First-principles data

crystal; space group; system; measured; functional; result
HfZrSn2S8; I-4m2; neutral tin vacancy defect (site 1 of 2), 24-atom cell; -; rev-vdW-DF2; "calculated width of the largest electronic gap close to E_F 0.469 eV; calculated energy gap between occupied and unoccupied states 0.469 eV"
beta-diarsenic tritelluride; R-3m; calcium replacing tellurium (6-fold site), 1 in 21; undoped As2Te3 (amorphous): optical gap 0.83 eV (298 K, Tauc gap); HISS; "calculated width of the largest electronic gap close to E_F 0.918 eV; calculated energy gap between occupied and unoccupied states 0.918 eV"
AgCuFe2O4; P-6m2; Mn substituting for Ag, 1 in 4; -; r2SCAN+rVV10; "calculated width of the largest electronic gap close to E_F 0.355 eV; calculated energy gap between occupied and unoccupied states 0.051 eV"
LiCoC4O4; P-43m; B substituting for C, 12.5% B; -; PBEsol; "calculated width of the largest electronic gap close to E_F 2.786 eV; calculated energy gap between occupied and unoccupied states 0.580 eV"
Ca3SiO; Imma; Ti substituting for Ca (11-fold site), 16.7% Ti; undoped Ca3SiO (Imma): band gap 0.87 eV (powder, diffuse reflectance); PBE0-1/3; "calculated width of the largest electronic gap close to E_F 0.866 eV; calculated energy gap between occupied and unoccupied states 0.866 eV; net spin magnetisation per cell 2 μ_B; largest local magnetic moment (spin contribution) 1.357 μ_B"
Cd6S4SeTe; P1; -; -; HSE06; "calculated width of the largest electronic gap close to E_F 1.216 eV; calculated energy gap between occupied and unoccupied states 1.216 eV"
tetragonal lanthanum orthovanadate; I41/amd; hydrogen replacing oxygen, 12.5% H; undoped LaVO4 (monoclinic monazite, P21/c): band gap 3.5 eV (powder); DD-r2SCANH; "calculated width of the largest electronic gap close to E_F 4.046 eV; calculated energy gap between occupied and unoccupied states 4.046 eV; net spin magnetisation per cell 1 μ_B; largest local magnetic moment (spin contribution) 0.771 μ_B"
Y2C3N6; C2/m; -; -; optPBE-vdW; "calculated width of the largest electronic gap close to E_F 2.470 eV; calculated energy gap between occupied and unoccupied states 2.470 eV"